Calculations on YAgSTe (space group Pmm2) (+2% biaxial strain in the (001) plane, other dimensions held) with GLLB-SC yield a harmonic mean of the directional hole effective masses of 0.636 m₀.
Calculations on Pb$_{2}$TiRuO$_{6}$ (space group I4/m) with PBEsol yield a cell volume per atom of 12.1 Å³ per atom.
Calculations on Rh$_{3}$Co$_{7}$ (space group P3m1) (-1% biaxial strain parallel to (0001)) with PBEsol yield a net spin moment of 1.22 Bohr magnetons per atom.
Calculations on MnIO$_{4}$ (space group Pnma) with r2SCAN yield a net spin moment of 0.67 Bohr magnetons per atom.
With PBE, we obtain for Zr$_{4}$Ti$_{2}$NbMoSi$_{8}$ (space group Cm) (uniaxially strained by -2.4% along [010]) a density of states N(E) averaged over approximately E$_{F}$ ± 0.4 eV of 0.488 states/eV per atom, an E(ε) − E(0) of 5.578 meV atom⁻¹ and a tension-positive uniaxial stress of -4.479 GPa.
Calculations on BiPd (space group Cmc2$_{1}$) with SevenNet-l3i5 (machine-learned potential) yield a cell volume per atom of 22.0 Å³ per atom. In the lab, it shows a volume of 20.90 Å³/atom (diffraction).
With PET-MAD-S 1.6 (machine-learned potential), we obtain for Si$_{3}$C$_{2}$Ge (space group P3m1) a shear modulus (VRH average) of 80.56 GPa, a Young's modulus (Voigt–Reuss–Hill average) of 204.5 GPa, an elastic stiffness c11 of 238.8 GPa, an elastic stiffness c12 of 60.55 GPa, an elastic stiffness c13 of 113.2 GPa and an elastic stiffness c33 of 313.3 GPa.
With PBE+D3(BJ), we obtain for TaW$_{3}$S$_{8}$ (space group Pmm2) (+2% biaxial strain parallel to (010)) a cell volume per atom of 18.3 Å³ per atom.
Calculations on Y$_{6}$ScGaN$_{8}$ (space group C2/m) with PET-OMat-S+D3(BJ) (machine-learned potential) yield an incompressibility of 166 GPa.
With LDA, we obtain for AgAsO$_{2}$ (space group C2) (uniaxially strained by +1% along [001]) a computed lowest direct band-gap energy E$_{dir}$ of 2.417 eV.
With PBE+D3(BJ), we obtain for SnZrS4 (space group P-3m1) an enthalpy of formation of -1.10 eV/atom.
With MACE-MPA-0+D3(BJ) (machine-learned potential), we obtain for RbInZr$_{2}$O$_{6}$ (space group I-42m) a frequency of the lowest Γ-point optical mode (negative values denote imaginary frequencies) of -133.0 cm^-1.
Calculations on AlInO$_{3}$ (space group R-3c) with PW91 yield a computed lowest direct band-gap energy E$_{dir}$ of 2.219 eV.
Calculations on RbLuAsI (space group R3m) with PBEsol (remark: without LO-TO splitting) yield an ω$_{max}$(Γ) of 171 cm^-1.
Calculations on Mg$_{2}$TiGeO$_{6}$ (space group R3) with HSE06 yield a computed lowest direct band-gap energy E$_{dir}$ of 5.144 eV.
With PBEsol, we obtain for Sc$_{2}$YN$_{3}$ (space group C2/m) a cell volume per atom of 12.3 Å³ per atom.